Computed values

HSE06@PBE predicts that Mg4SnSiO8 (space group P2/m) (at 3 GPa) has a calculated minimum vertical band gap of 5.270 eV.
Experiment gives In0.4Ga0.6N (alloy, P63mc) a band gap of 2.05 eV (film, optical transmission). PBEsol gives ordered In$_{0.4}$Ga$_{0.6}$N (space group No. 160) a calculated minimum vertical band gap of 0.174 eV.
Measurements on Al0.5In0.5N (alloy, wurtzite, P63mc) find an optical gap of 2.56 eV (film, sputtered on sapphire, degenerate n-type 10^20-10^21 cm-3, Burstein-Moss shifted). HSE06@PBE predicts that InAlN2 (space group P3m1) (+1% biaxial strain in the (0001) plane) has a calculated minimum vertical band gap of 2.066 eV.
HSE06 predicts that InNaS$_{2}$ (space group No. 166) (biaxial ε$_{∥}$ = +2.4%, (0001) plane) has a calculated minimum vertical band gap of 2.825 eV.
r²SCAN+D3(BJ)-ATM gives GaAl$_{5}$P$_{6}$ (space group No. 157) a calculated minimum vertical band gap of 2.477 eV.
PW91 predicts that Y2HfGeO7 (space group Cm) has a calculated minimum vertical band gap of 4.442 eV.
B3LYP predicts that ordered GeS$_{0.25}$Se$_{0.75}$ (space group No. 6) (fixed Sn$_{4}$SSe$_{3}$ cell) has a calculated minimum vertical band gap of 2.044 eV.
Experiment gives CdSe (P63mc) a band gap of 1.74 eV (hexagonal). r²SCAN0 predicts that wurtzite cadmium(II) selenide (space group No. 186) has a calculated minimum vertical band gap of 2.695 eV.
GW (G₀W₀@PBE) predicts that ordered AlAs$_{0.5}$Sb$_{0.5}$ (space group No. 160) has a calculated minimum vertical band gap of 1.152 eV.
HSE06@PBE gives a sheet of CaCl2 (+3% uniaxial strain in its plane, at right angles to a shortest lattice vector) a calculated minimum vertical band gap of 7.647 eV.
PBE0 gives PbSrHf2O6 (space group I-42m) a calculated minimum vertical band gap of 5.380 eV.
Measurements on unstrained Cu2O (Pn-3m) find a band gap of 2.17 eV (0 K). PW91 predicts that cuprite dicopper oxide (shear strain of +4.5% between the [001] and [110] directions) has a calculated minimum vertical band gap of 0.450 eV.
HSE06@PBE gives ordered SnS$_{1.5}$Se$_{0.5}$ (space group No. 8) (pressure: 6 GPa) a calculated minimum vertical band gap of 1.448 eV.
HSE06@PBE gives SnAl$_{2}$SrO$_{6}$ (space group No. 121) a calculated minimum vertical band gap of 2.489 eV.
revPBE predicts that ordered GeS$_{0.5}$Se$_{1.5}$ (space group No. 5) (biaxial ε$_{∥}$ = +2%, (100) plane) has a calculated minimum vertical band gap of 1.927 eV.
HSE06@PBE predicts that Cs$_{3}$Cl$_{2}$Br (space group No. 187) has a calculated minimum vertical band gap of 5.482 eV.
revPBE predicts that Zn$_{2}$CdMg$_{3}$S$_{6}$ (space group No. 156) has a calculated minimum vertical band gap of 2.026 eV.
PBE gives ordered W$_{0.5}$Mo$_{0.5}$O$_{3}$ (space group No. 99) a calculated minimum vertical band gap of 0.194 eV.
Measurements on BiOI (P4/nmm) find a smallest direct gap of 1.94 eV (298 K, optical absorption). GW (G₀W₀@PBE) predicts that tetragonal bismuthyl iodide has a calculated minimum vertical band gap of 2.671 eV.
r²SCAN+rVV10 gives MoTe$_{4}$Br (space group No. 2) a calculated minimum vertical band gap of 1.001 eV.
HSE06@PBE gives Ga$_{4}$ZnCdO$_{8}$ (space group No. 12) a calculated minimum vertical band gap of 2.329 eV.
HSE06@PBE gives zinkosite (anhydrous zinc sulfate) a calculated minimum vertical band gap of 6.250 eV.
HSE06 predicts that an ultrathin sheet of ordered Hf$_{0.5}$Zr$_{0.5}$Se$_{2}$ (uniaxial Δa/a$_{0}$ = -3%, with a the shortest lattice vector) has a calculated minimum vertical band gap of 0.762 eV.
HSE06@PBE gives AlB$_{3}$N$_{2}$As$_{2}$ (space group No. 25) (pressure: 2 GPa) a calculated minimum vertical band gap of 1.655 eV.